Calculated properties

Heusler MnCo2Si by revPBE+D3 -> energy of formation -0.55 eV/atom; vs experimental value: formation enthalpy = -0.439 eV per atom (at 298 K, by direct synthesis calorimetry)